[r²SCAN] Zr3NiCu2Al3 (P31m, trigonal): lattice constant a = 6.522 angstrom, c-axis length = 3.972 angstrom
[GGA-PBEsol] Pt2PdAl (P4/mbm, tetragonal), cobalt-on-platinum substitution, 1 of 16 replaced: lattice constant a = 5.309 angstrom, c-axis length = 4.099 angstrom, doped-site bond distance d_avg, averaged over the 13 nearest neighbours = 2.752 angstrom, change in average atomic volume = -0.903 %
[r²SCAN] NaSr3TaO6 (R-3c, rhombohedral): lattice constant a = 9.789 angstrom, c-axis length = 11.58 angstrom; vs measured: a = 9.787, c = 11.611 Å (single crystal, single-crystal X-ray diffraction)
[GGA-PBEsol] Fe7Al2 (P-3m1, trigonal): lattice constant a = 4.008 angstrom, c-axis length = 7.333 angstrom
[r²SCAN] C54 RuAl2: lattice constant a = 4.706 angstrom, b lattice parameter = 7.979 angstrom, c-axis length = 8.783 angstrom; vs measured: a = 4.716, b = 8.011, c = 8.788 Å (powder, X-ray Rietveld refinement, on the paper's own axes)
[r²SCAN] YPdAs (P4/nmm), Sb substituting for As, 1 in 8: lattice constant a = 4.162 angstrom, c-axis length = 6.963 angstrom, doped-site bond distance d_avg, averaged over the 9 nearest neighbours = 2.931 angstrom, change in average atomic volume = 1.969 %
[r²SCAN] Zr3GeO8 (I-42m), La substituting for Zr (4-fold site), 1 in 6: lattice constant a = 5.135 angstrom, c-axis length = 10.57 angstrom, doped-site bond distance d_avg, averaged over the 4 nearest neighbours = 2.352 angstrom, change in average atomic volume = 5.424 %
[r²SCAN] FeCu4S4 (I-42m): lattice constant a = 5.331 angstrom, c-axis length = 10.54 angstrom
[r²SCAN+D3(BJ)] Zr3SSe3Te2 (P3m1, trigonal), niobium-on-zirconium substitution (site 3 of 3), 1 of 12 replaced: lattice constant a = 3.799 angstrom, c-axis length = 19.03 angstrom, doped-site bond distance d_avg, averaged over the 6 nearest neighbours = 2.588 angstrom, change in average atomic volume = -1.373 %
[r²SCAN] alpha-AgGaO2 (R-3m, rhombohedral), antimony-on-gallium substitution, 1 of 7 replaced: lattice constant a = 3.008 angstrom, c-axis length = 19.37 angstrom, doped-site bond distance d_avg, averaged over the 6 nearest neighbours = 2.020 angstrom, change in average atomic volume = 5.147 %
[r²SCAN] NiAg11Sn4 (Pmm2), Bi substituting for Sn (site 1 of 4), 1 in 8: lattice constant a = 4.751 angstrom, b lattice parameter = 5.932 angstrom, c-axis length = 10.55 angstrom, doped-site bond distance d_avg, averaged over the 12 nearest neighbours = 3.077 angstrom, change in average atomic volume = 1.597 %
[GGA-PBEsol] Cs2Hg3Se4 (C2/m, monoclinic), bismuth-on-mercury substitution (next to 4 Se), 1 of 12 replaced: lattice constant a = 13.92 angstrom, b lattice parameter = 14.50 angstrom, c-axis length = 6.537 angstrom, doped-site bond distance d_avg, averaged over the 4 nearest neighbours = 2.816 angstrom, change in average atomic volume = 1.996 %
[GGA-PBEsol] SrAg5Se4 (Immm, orthorhombic): lattice constant a = 4.218 angstrom, b lattice parameter = 7.731 angstrom, c-axis length = 14.12 angstrom
[r²SCAN] Ba2AuAg3Sn4 (C222, orthorhombic), cesium-on-barium substitution, 1 of 6 replaced: lattice constant a = 6.833 angstrom, b lattice parameter = 6.865 angstrom, c-axis length = 11.52 angstrom, doped-site bond distance d_avg, averaged over the 16 nearest neighbours = 3.766 angstrom, change in average atomic volume = 1.146 %
[GGA-PBEsol] IrSn (P-3m1, trigonal), strontium-on-iridium substitution, 1 of 18 replaced: lattice constant a = 3.979 angstrom, c-axis length = 5.728 angstrom, doped-site bond distance d_avg, averaged over the 8 nearest neighbours = 2.987 angstrom, change in average atomic volume = 2.264 %
[HSE] SrLa2S2F4 (I4/mmm): lattice constant a = 4.054 angstrom, c-axis length = 19.79 angstrom, mass density = 5.162 g/cm³, mean nearest-neighbour distance = 2.609 angstrom, closest atom–atom distance = 2.489 angstrom
[r²SCAN] PbS (P21/m), Sn substituting for Pb (6-fold site), 1 in 16: lattice constant a = 5.928 angstrom, b lattice parameter = 4.002 angstrom, c-axis length = 10.18 angstrom, doped-site bond distance d_avg, averaged over the 6 nearest neighbours = 3.003 angstrom, change in average atomic volume = -0.344 %
[r²SCAN] RhCu8 (I4/mmm, tetragonal), lithium-on-copper substitution (next to 10 Cu and 2 Rh), 1 of 24 replaced: lattice constant a = 7.629 angstrom, c-axis length = 3.635 angstrom, doped-site bond distance d_avg, averaged over the 12 nearest neighbours = 2.558 angstrom, change in average atomic volume = 0.020 %
[r²SCAN] MgV2O4 (I41/amd), Co substituting for V, 1 in 8: lattice constant a = 5.902 angstrom, c-axis length = 8.469 angstrom, doped-site bond distance d_avg, averaged over the 6 nearest neighbours = 2.085 angstrom, change in average atomic volume = 0.357 %
[HSE] Cu2ZnSiO4 (C2/m, monoclinic): lattice constant a = 11.35 angstrom, b lattice parameter = 2.829 angstrom, c-axis length = 5.247 angstrom, mass density = 5.666 g/cm³, mean nearest-neighbour distance = 1.838 angstrom, β angle of the conventional unit cell = 97.97 deg
[r²SCAN] tetragonal AgGaS2, titanium-on-gallium substitution, 1 of 8 replaced: lattice constant a = 5.735 angstrom, c-axis length = 10.52 angstrom, doped-site bond distance d_avg, averaged over the 4 nearest neighbours = 2.349 angstrom, change in average atomic volume = 0.617 %
[r²SCAN] Ba3InSe4Br (Fmmm, orthorhombic), iodine-on-bromine substitution, 1 of 4 replaced: lattice constant a = 12.45 angstrom, b lattice parameter = 12.45 angstrom, c-axis length = 15.03 angstrom, doped-site bond distance d_avg, averaged over the 4 nearest neighbours = 3.426 angstrom, change in average atomic volume = 1.053 %
[r²SCAN] V7Rh (Im-3m, cubic), iron-on-rhodium substitution, 1 of 4 replaced: lattice constant a = 5.934 angstrom, doped-site bond distance d_avg, averaged over the 8 nearest neighbours = 2.505 angstrom, change in average atomic volume = -0.923 %
[r²SCAN] paraelectric BaAl2O4, sulfur-on-oxygen substitution (5-fold site), 1 of 24 replaced: lattice constant a = 5.245 angstrom, c-axis length = 9.140 angstrom, doped-site bond distance d_avg, averaged over the 2 nearest neighbours = 2.238 angstrom, change in average atomic volume = 4.396 %
[HSE] CaSnO3 (R-3), Se substituting for O, 1 in 24: lattice constant a = 5.541 angstrom, c-axis length = 15.59 angstrom, doped-site bond distance d_avg, averaged over the 4 nearest neighbours = 2.593 angstrom, change in average atomic volume = 3.634 %
[r²SCAN] MoP (P3m1, trigonal), fluorine-on-phosphorus substitution, 1 of 18 replaced: lattice constant a = 3.216 angstrom, c-axis length = 3.208 angstrom, doped-site bond distance d_avg, averaged over the 6 nearest neighbours = 2.515 angstrom, change in average atomic volume = -0.367 %
[GGA-PBEsol] Zr2FePt9 (P4/mmm, tetragonal) (remark: not the ground state): lattice constant a = 3.960 angstrom, c-axis length = 11.82 angstrom
[GGA-PBEsol] A15 Cr3Rh (Pm-3n, cubic), manganese-on-chromium substitution, 1 of 24 replaced (remark: doubtful): lattice constant a = 4.576 angstrom, doped-site bond distance d_avg, averaged over the 14 nearest neighbours = 2.656 angstrom, change in average atomic volume = 0.204 %
[HSE] LiBaPO4 (Cc, monoclinic): lattice constant a = 5.134 angstrom, b lattice parameter = 8.876 angstrom, c-axis length = 8.681 angstrom
[HSE] AgNCO (R-3): lattice constant a = 16.11 angstrom, c-axis length = 5.759 angstrom; vs measured: a = 15.427, c = 5.726 Å (trigonal, single crystal, X-ray diffraction)
[r²SCAN] Sc2W2C3 (C2/m, monoclinic): lattice constant a = 10.97 angstrom, b lattice parameter = 3.184 angstrom, c-axis length = 5.456 angstrom, mass density = 9.051 g/cm³, mean nearest-neighbour distance = 2.122 angstrom, β angle of the conventional unit cell = 108.1 deg
[r²SCAN] WCo2Ni (I4/mmm): lattice constant a = 3.613 angstrom, c-axis length = 6.992 angstrom, mass density = 13.11 g/cm³, mean nearest-neighbour distance = 2.514 angstrom, closest atom–atom distance = 2.514 angstrom